{"compound": "intermetallic CdPt5Pd2", "space_group": "I4/mmm, tetragonal", "method": "HSE", "volume [Å³/atom]": 15.4}
{"compound": "C5FeTe5", "space_group": "C2/c, monoclinic", "method": "rVV10", "volume [Å³/atom]": 27.3}
{"compound": "H8P2ClF", "space_group": "F-43m, cubic", "method": "HSE", "volume [Å³/atom]": 11.3}
{"compound": "intermetallic UCo4Sn", "space_group": "F-43m, cubic", "method": "r²SCAN", "volume [Å³/atom]": 13.6}
{"compound": "MgLaNi4", "space_group": "F-43m", "system": "-3% biaxial strain in the (001) plane", "method": "PET-OMAD-S (machine-learned potential)", "volume [Å³/atom]": 14.1}
{"compound": "niobium titanium nitride Nb2TiN3", "space_group": "Immm, orthorhombic", "system": "under biaxial strain of -1.5% in the (100) plane", "method": "PET-OMat-S (machine-learned potential)", "volume [Å³/atom]": 10.4}
{"compound": "intermetallic PtAl3", "space_group": "P6_3/mmc, hexagonal", "method": "HSE", "volume [Å³/atom]": 15.8}
{"compound": "C40 TaSi2", "system": "under biaxial strain of +0.75% in the (0001) plane", "method": "GGA-PBEsol", "volume [Å³/atom]": 14.5, "observed": "unstrained TaSi2 (P6422): volume = 14.47 Å³/atom (diffraction)"}
{"compound": "hafnium nickel germanide HfNi6Ge6", "space_group": "P6/mmm, hexagonal", "system": "under biaxial strain of +0.75% in the (0001) plane", "method": "r²SCAN", "volume [Å³/atom]": 13.4}
{"compound": "plutonium fluoride PuF3", "space_group": "P6_3/mmc, hexagonal", "method": "SevenNet-l3i5 (machine-learned potential)", "volume [Å³/atom]": 13.4}
{"compound": "strontium gold aluminum germanide SrAuAl2Ge", "space_group": "I4mm, tetragonal", "system": "pressurized to 0.5 GPa", "method": "GGA-PBEsol", "volume [Å³/atom]": 20.4}
{"compound": "Sc2VAsO8", "space_group": "I-4", "system": "+2% uniaxial strain along [001]", "method": "r²SCAN", "volume [Å³/atom]": 10.5}
{"compound": "titanium vanadium carbide Ti2V2C3", "space_group": "R3m, rhombohedral", "method": "GGA-PBEsol", "volume [Å³/atom]": 10.4}
{"compound": "intermetallic UPdCu4", "space_group": "F-43m, cubic", "method": "r2SCAN0", "volume [Å³/atom]": 13.9}
{"compound": "C10H12N2", "space_group": "P2_1/c, monoclinic", "system": "pressurized to 1.5 GPa", "method": "r2SCAN+rVV10", "volume [Å³/atom]": 7.7, "observed": "C10H12N2 (P21/c) at ambient pressure: volume = 9.28 Å³/atom (298 K, diffraction)"}
{"compound": "lead mercury sulfide PbHg4S5", "space_group": "I4/mmm, tetragonal", "method": "GGA-PBEsol", "volume [Å³/atom]": 21.4}